Al2Be3Ce3O12 (No. 230); r²SCAN; E_f -3.29 eV atom⁻¹
Al6Au5HgMg11LiO24 (No. 2); r²SCAN+rVV10; E_f -2.55 eV atom⁻¹
Fe2Pd6Cu (Fmmm); r²SCAN; E_f -0.16 eV atom⁻¹
Na2SO3 (P-3); optB86b-vdW; E_f -1.79 eV atom⁻¹ [expt.: formation enthalpy -1090 kJ/mol (trigonal, 298 K)]
Nd4O5Se (No. 164); r²SCAN+rVV10; E_f -3.50 eV atom⁻¹
Ag3MgSc4 (No. 47); r²SCAN; E_f -0.20 eV atom⁻¹
Ho2Te3 (Fddd); r²SCAN+rVV10; E_f -1.66 eV atom⁻¹
SnPd2Mg (No. 225); r²SCAN; E_f -0.67 eV atom⁻¹
NaAsTeO6 (No. 150); r²SCAN+rVV10; E_f -1.37 eV atom⁻¹
TiZr (No. 187); r²SCAN; E_f 0.05 eV atom⁻¹
V2CaSrO6 (No. 31); r²SCAN; E_f -3.02 eV atom⁻¹
Mo4LiN5 (No. 160); r²SCAN; E_f -0.61 eV atom⁻¹
TaRuSi (Pnma); optB86b-vdW; E_f -0.63 eV atom⁻¹
Ni8CaF24 (No. 155); r²SCAN; E_f -2.18 eV atom⁻¹
Au3Lu3Sb4 (No. 220); r²SCAN; E_f -0.79 eV atom⁻¹
Tl3Rh (No. 136); r²SCAN; E_f 0.00 eV atom⁻¹
Ca6PdSi2 (P-62m); r²SCAN+rVV10; E_f -0.44 eV atom⁻¹
BaPt (Fm-3m); HSE; E_f -0.70 eV atom⁻¹
OsRe3N (No. 186); GGA-PBEsol; E_f -0.11 eV atom⁻¹
BiAgS2 (No. 15); r²SCAN; E_f -0.28 eV atom⁻¹ [expt.: BiAgS2 (phase not stated): formation enthalpy -118.6 kJ/mol (298 K, EMF)]
AlGaZn (No. 156); r²SCAN; E_f 0.08 eV atom⁻¹
Nb4HfSc (No. 164); GGA-PBEsol; E_f 0.08 eV atom⁻¹
SrNa2S2 (No. 164); HSE; E_f -1.62 eV atom⁻¹
AuCu3-type Sn3La; r²SCAN; E_f -0.56 eV atom⁻¹ [expt.: formation enthalpy -243 kJ/mol, or -0.629 eV per atom (give or take 0.021, by direct calorimetry)]
LiScS2 (P63mc); r²SCAN+rVV10; E_f -2.00 eV atom⁻¹
AgMgP (No. 216); HSEsol; E_f -0.41 eV atom⁻¹
AlSiP (No. 156); r²SCAN+rVV10; E_f -0.43 eV atom⁻¹
MgSiP2 (No. 33); HSEsol; E_f -0.49 eV atom⁻¹
Cs3TaNb2O6F6 (Pc); r²SCAN; E_f -3.16 eV atom⁻¹
Bi3DyPbSi3O13 (No. 143); r²SCAN; E_f -2.40 eV atom⁻¹
GaTlO3 (No. 194); r²SCAN; E_f -1.39 eV atom⁻¹
Zn5Mg3O8 (No. 156); HSE; E_f -1.98 eV atom⁻¹